Q: What does MS-B86bl give for a neutral palladium-site vacancy (VPd) in Y2Pd2Ga3 (space group C2/m) (28-atom cell, chemical potentials of the pure elements) (remark: doubtful: it includes the strain energy of another functional's geometry)?
A: The defect formation enthalpy ΔHf is 2.16 eV.

Q: What does vdW-DF2 give for the (100) surface of Pd2CuAl (space group I4/mmm) (6.0 Å film) (remark: doubtful)?
A: The mean density of states in a window of roughly ±0.2 eV centred on EF is 0.282 states/eV per atom.

Task: estimate the rVV10 result for a neutral V interstitial in VSnPtS6 (space group Cm) (27-atom cell).
Answer: mean density of states in a window of roughly ±0.4 eV centred on EF 0.381 states/eV per atom, spin polarization ratio near the Fermi energy 67.12 %, total spin moment per cell 7.999 Bohr magnetons and largest single-site spin moment (m_max) 1.742 Bohr magnetons

Q: What does HSE06 hybrid DFT give for ScZrCoSi2 (010) (space group C2/m) (slab thickness = 7.7 Å)?
A: The mean density of states in a window of roughly ±0.2 eV centred on EF is 0.465 states/eV per atom.

Q: What does LAK give for a 2D sheet of PbO (space group Pnma) (4 monolayers)?
A: The calculated smallest direct gap is 2.488 eV.
Experiment gives bulk PbO (P4/nmm) a smallest direct gap of 2.84 eV (300 K, optical absorption).

Task: estimate the optB88-vdW result for the (0001) surface of Hf2Se (space group P63/mmc) (12.2 Å film).
Answer: mean density of states in a window of roughly ±0.2 eV centred on EF 1.302 states/eV per atom

Task: estimate the r2SCAN0 result for Tl substituting for In (site 2 of 2) in In3Ga2AlSb6 (space group P-4m2) (1 in 6).
Answer: calculated largest eigenvalue gap in the neighborhood of the Fermi level 1.355 eV and calculated HOMO-LUMO energy gap ΔEHL 1.355 eV

Q: What does HSE06 hybrid DFT give for IrPd3Al4 (space group R3)?
A: The mean density of states in a window of roughly ±0.4 eV centred on EF is 0.318 states/eV per atom.

Task: estimate the HSEsol result for nickel substituting for zinc (NiZn) in PtAu2Zn (space group P4mm) (substituted fraction x = 1/8).
Answer: mean density of states in a window of roughly ±0.4 eV centred on EF 0.260 states/eV per atom

Task: estimate the r2SCAN meta-GGA result for Ru substituting for Fe (next to 1 B, 4 Fe, 1 Nb and 4 Ta) in TaNbFe2B2 (space group Amm2) (1 in 10).
Answer: energy of substitution -0.28 eV

Task: estimate the r2SCAN meta-GGA result for a neutral Rh vacancy in Sr6RhPt (space group P-31c) (32-atom cell, from the pure elements).
Answer: defect formation enthalpy ΔHf 0.63 eV

Task: estimate the r2SCAN meta-GGA result for ScCrO4 (110) (space group I41/amd) (slab thickness = 9.5 Å).
Answer: largest single-site spin moment (m_max) 1.476 Bohr magnetons

Q: What does HSE06 hybrid DFT give for ordered In0.6Ga0.4P0.8Sb0.2 (11-20) (space group R3m) (slab thickness = 4.1 Å)?
A: The calculated smallest direct gap is 2.428 eV.

Q: What does GGA-PBEsol give for V3Mo5 (space group P4/mmm)?
A: The mean density of states in a window of roughly ±0.4 eV centred on EF is 0.622 states/eV per atom, the isotropic shear modulus μ (Hill approximation) is 103.9 GPa, the aggregate Young's modulus Y (VRH) is 274.3 GPa, the elastic stiffness constant C11 is 457.5 GPa, the elastic stiffness constant C12 is 147.3 GPa and the elastic stiffness constant C13 is 154.5 GPa.

Q: What does r2SCAN meta-GGA give for Cu3Sb (space group R-3m) (remark: doubtful)?
A: The mean density of states in a window of roughly ±0.4 eV centred on EF is 0.255 states/eV per atom.

Q: What does DFT-LDA give for a 2D sheet of PdN2O6 (space group P21/c) (1 layer thick)?
A: The calculated smallest direct gap is 1.504 eV.

Task: estimate the PET-OMat-S (machine-learned potential) result for lithium substituting for copper (LiCu) in PtCu3 (space group Pm-3m) (substituted fraction x = 1/24).
Answer: energy of substitution -0.57 eV

Task: estimate the PET-MAD-S 1.6+D3(BJ) (machine-learned potential) result for a neutral S-on-Se antisite (site 4 of 8) in TiSn4S2Se8 (space group P3m1) (45-atom cell, from the pure elements).
Answer: defect formation enthalpy ΔHf -0.30 eV

Task: estimate the r2SCAN+SOC result for lead substituting for sodium (PbNa) in NaBaAgSnSe4 (space group I-4) (substituted fraction x = 1/4) (remark: doubtful: it includes the strain energy of another functional's geometry).
Answer: energy of substitution 2.61 eV

Task: estimate the r2SCAN meta-GGA result for Mg2Pd3Sn (space group C2/m).
Answer: lattice parameter a 7.852 Å, b 4.532 Å, cell parameter along the c axis 5.526 Å, calculated density 8.218 g/cm3, ⟨dNN⟩ 2.740 Å and mean interatomic distance between tin and its 8 nearest neighbouring atoms 2.774 Å

Q: What does TM give for FePd3 (space group C2/m)?
A: The mean density of states in a window of roughly ±0.4 eV centred on EF is 0.831 states/eV per atom, the spin polarization ratio near the Fermi energy is -38.72 % and the largest single-site spin moment (m_max) is 3.311 Bohr magnetons.
In experiments on FePd3 (Cu3Au type, Pm-3m), the ordered moment is 2.73 μB (for Fe, 300 K, neutron diffraction and magnetization).

Q: What does r2SCAN meta-GGA give for Ag substituting for Si (site 2 of 3) in open-framework Si (Si24) (space group Cmcm) (1 in 36) (remark: doubtful)?
A: The total spin moment per cell is 0.337 Bohr magnetons and the largest single-site spin moment (m_max) is 0.038 Bohr magnetons.

Task: estimate the HSE06 hybrid DFT result for molybdenum substituting for germanium (MoGe) in rutile GeO2 (substituted fraction x = 1/8).
Answer: energy of substitution 0.04 eV

Q: What does PET-OMAD-S (machine-learned potential) give for a neutral sulfur-site vacancy (VS) in BaCu3S3 (space group R-3) (28-atom cell, chemical potentials of the pure elements)?
A: The defect formation enthalpy ΔHf is 1.64 eV.

Task: estimate the MACE-MPA-0 (machine-learned potential) result for Ba2AgO3 (space group Immm).
Answer: bulk modulus K 73 GPa

Q: What does vdW-DF-C09 give for lanthanum substituting for barium (LaBa) in Ba3Mg4Zn4 (space group I-42m) (substituted fraction x = 1/9) (remark: doubtful: it includes the strain energy of another functional's geometry)?
A: The energy of substitution is -0.14 eV.

Q: What does PET-OMAD-S (machine-learned potential) give for tellurium substituting for antimony (TeSb) (site 3 of 7) in In2Ga2Al3Sb7 (space group P1) (substituted fraction x = 1/14)?
A: The energy of substitution is -0.31 eV.

Q: What does HSE06 hybrid DFT give for La2Rh3ZnSi4 (space group P-4m2)?
A: The mean density of states in a window of roughly ±0.4 eV centred on EF is 0.488 states/eV per atom.

Task: estimate the r2SCAN+D3(BJ) result for a neutral cadmium-site vacancy (VCd) (site 3 of 5) in ordered Cd0.625Hg0.25Zn0.125S (space group Cm) (48-atom supercell) (remark: doubtful: the moment doesn't fit the electron count, so bands are partly filled on this k-mesh).
Answer: total spin moment per cell 1.003 Bohr magnetons and largest single-site spin moment (m_max) 0.210 Bohr magnetons

Task: estimate the GGA-PBEsol result for mercury substituting for zinc (HgZn) (site 1 of 2) in InZnBr3 (space group P1) (substituted fraction x = 1/6).
Answer: calculated largest eigenvalue gap in the neighborhood of the Fermi level 1.700 eV and calculated HOMO-LUMO energy gap ΔEHL 1.700 eV

Q: What does HSE06 hybrid DFT give for Bi2InSbTe6 (010) (space group Imm2) (slab thickness = 9.5 Å) (remark: doubtful: it includes the strain energy of another functional's geometry)?
A: The surface energy is 0.16 J m⁻².

Task: estimate the r2SCAN meta-GGA result for a neutral interstitial fluorine atom (F_i) in Ga2O3 (space group P63/mmc) (O-rich limit, 40-atom supercell).
Answer: defect formation enthalpy ΔHf 1.45 eV